Simulation summary

At the GAM level, WO₂ (space group Fm-3m) shows a volume per atom of 10.3 Å³ per atom. In the lab, WO2 (P21/c) shows a volume of 11.09 Å³/atom (diffraction).

At the PET-OMAD-S (machine-learned potential) level, GaAl4N5 (space group I4/m) (+0.5% uniaxial strain along [001]) shows a volume per atom of 8.5 Å³ per atom.